Task: estimate the r2SCAN+D3(BJ) result for C8H10P2 in P21/c, no. 14 (remark: doubtful).
Answer: hole mass (harmonic mean over directions) 3.522 m_e

Task: estimate the vdW-DF2 result for LaIrSbO6 in P312 (-4.5% biaxial strain in the (0001) plane).
Answer: density of states within about 0.2 eV of the Fermi level 0.586 states/eV per atom, spin polarisation near the Fermi level -83.94 % and largest spin moment on one atom 0.585 μB

Task: estimate the GLLB-SC result for CsBrCl2 in P63/mmc, no. 194 (biaxially strained by +2% in the (0001) plane) (remark: doubtful).
Answer: hole mass (harmonic mean over directions) 2.874 m_e

Q: What does r²SCAN give for YVS4 in I41/a, no. 88?
A: The volume is 21.8 Å³/atom.

Q: What does PBEsol give for Pt4Cu3Al in I4/mmm (-1% biaxial strain in the (001) plane)?
A: The volume is 13.4 Å³/atom.

Task: estimate the optB86b-vdW result for Ne in Fm-3m, no. 225 (at 4.5 gigapascals) (remark: doubtful).
Answer: hole mass (harmonic mean over directions) 3.594 m_e

Task: estimate the r²SCAN result for In6WO12 in R-3, no. 148 (uniaxially strained by +1.2% along [0001]).
Answer: mean electron mass 0.26 m_e

Task: estimate the PBEsol result for LaBiIn2O6 in Pmn21, no. 31.
Answer: volume 13.8 Å³/atom

Q: What does PBEsol+D3 give for C4H8Cl2N8Zn in P21/c, no. 14 (at 1.5 gigapascals)?
A: The calculated band gap is 4.44 eV.

Q: What does r²SCAN give for Hg2MgZnSe4 in Ama2, no. 40?
A: The mean electron mass is 0.06 m_e.

Q: What does r2SCAN+D3(BJ) give for In3Ga3S2Te4 in Cm, no. 8?
A: The lattice constant a is 18.64 Å, the lattice constant b is 4.011 Å, the lattice constant c is 10.33 Å, the density is 5.068 g/cm³, the mean distance to the nearest neighbour is 2.581 Å and the β of the conventional cell is 106.7 °.

Q: What does EAM (force field) give for FeCo3Pd4Ni6 in Pm?
A: The volume is 12.3 Å³/atom.

Task: estimate the rVV10+SOC result for SrPb2Te3 in P-3m1, no. 164.
Answer: volume 36.7 Å³/atom

Task: estimate the HSE06 result for In3PbBi in P21/m, no. 11.
Answer: calculated band gap 0.00 eV

Q: What does PBEsol give for CoNi3Cu3 in I4mm, no. 107?
A: The volume is 10.8 Å³/atom.

Task: estimate the r²SCAN result for Mg8SnSi3O16 in Pm, no. 6.
Answer: density 3.633 g/cm³, mean distance to the nearest neighbour 1.804 Å, lattice constant a 4.863 Å, lattice constant b 5.997 Å, lattice constant c 10.24 Å and β of the conventional cell 90.14 °

Q: What does PBEsol give for CoNi3 in P-6m2, no. 187?
A: The mean Fermi velocity is 2.450 10⁵ m/s, the spin polarisation near the Fermi level is -77.16 % and the largest spin moment on one atom is 1.669 μB.
Experimentally, CoNi3 (alloy, Fm-3m) has an ordered moment of 1.9 μB (for Co, neutron diffuse scattering).

Task: estimate the r2SCAN+rVV10 result for ZrPtSnSe6 in P3m1, no. 156.
Answer: calculated smallest direct gap 1.066 eV

Task: estimate the PBEsol+DMFT result for NaPdAu3C6N6 in P312, no. 149 (at 4 gigapascals).
Answer: largest lasting moment of a d shell in the paramagnet 1.297 μB and largest instantaneous moment of a d shell 1.508 μB

Task: estimate the PET-OMAD-S (machine-learned potential) result for LiCd2InTe4 in I-42m, no. 121.
Answer: energy of formation -0.48 eV/atom

Task: estimate the rVV10 result for C8H18N2O4 in C2/m, no. 12.
Answer: lowest optical phonon at the zone centre (negative if imaginary) -109.6 cm⁻¹

Task: estimate the HSE06 result for AlSiO3 in P-31m (-1% uniaxial strain along [1-100]).
Answer: mean transverse strain 0.234 %

Q: What does rev-vdW-DF2 give for Mo2O2ICl7 in P1, no. 1 (remark: doubtful)?
A: The hole mass (harmonic mean over directions) is 2.227 m_e.

Q: What does r²SCAN give for Cr2MoVN4 in P-6m2 (-2.25% biaxial strain in the (0001) plane, other dimensions held)?
A: The mean distance to the nearest neighbour is 2.027 Å, the shortest distance from Mo to its first shell of neighbours is 2.102 Å and the longest distance from Mo to its first shell of neighbours is 2.102 Å.